Simulation summary

Formula	Space group	Method	Atomic volume [A^3/atom]	expt.
Mo2Rh3Pt3	Pm, monoclinic	DFT-r2SCAN	15	-
Rb2SrMnI6	R-3, rhombohedral	r2SCAN+U+rVV10	43	-
C14H16CuN8O10	P-1, triclinic	r2SCAN+rVV10	9	-
SnHPO4	P21/c	r2SCAN+rVV10	13	volume 12.88 Å³/atom (diffraction)
Au2HfGa	I4/mmm, tetragonal	DFT-r2SCAN	18	-
Sc2TaPt9	P4/mmm, tetragonal	DFT-r2SCAN	16	-
K2LiMnAs2	Ibam	r2SCAN+rVV10	25	-
MnRhAsO6	P-31c, trigonal	r2SCAN+U	10	-
L10 CrPt	P4/mmm, tetragonal	DFT-r2SCAN	14	-
SmIrIn2	Cmcm	DFT-r2SCAN	22	-
Er5Co4Si14	P21/c	DFT-r2SCAN	16	volume 15.94 Å³/atom (diffraction)
Lu2PuO6	Immm, orthorhombic	r2SCAN+U	12	-
Ba4PtI4	C2/m, monoclinic	r2SCAN+rVV10	44	-
CsTiSe2S	P-1, triclinic	r2SCAN+rVV10	30	-
RbThBS4	P2_1/m, monoclinic	DFT-r2SCAN	24	-
Sc4Ag2ZnGa	R-3m, rhombohedral	DFT-r2SCAN	19	-
Ba3Ir4Ge4	I-43m, cubic	DFT-r2SCAN	22	-
BaNiSbH2	P6_3/mmc, hexagonal	DFT-r2SCAN	17	-
TiCrAs	Pnma, orthorhombic	DFT-r2SCAN	15	-
C18H14N2O2	P-1, triclinic	r2SCAN+rVV10	9	-
MgNi2Sn2	Pmmn, orthorhombic	DFT-r2SCAN	17	-
V13Mo3	Amm2	DFT-r2SCAN	14	-
Cu15AuZn4	P4/mmm, tetragonal	DFT-r2SCAN	12	-
LiNp2MoO8	Cmmm	DFT-r2SCAN	13	-
ScZr2Ru	Immm, orthorhombic	DFT-r2SCAN	20	-
Y5Au4Zn	P4/mmm, tetragonal	DFT-r2SCAN	23	-
RbBaAlF6	P-31c, trigonal	DFT-r2SCAN	16	-
Mn (manganese)	P4_132, cubic	DFT-r2SCAN	14	volume 12.59 Å³/atom (diffraction)
Pd4GaSi	Pnma	DFT-r2SCAN	15	-
C28H18Br4CoF2N2O2	C2, monoclinic	r2SCAN+rVV10	11	-
La3N2Se	Cmcm, orthorhombic	DFT-r2SCAN	23	-
La2NiSb4	P-4m2, tetragonal	r2SCAN+rVV10	27	-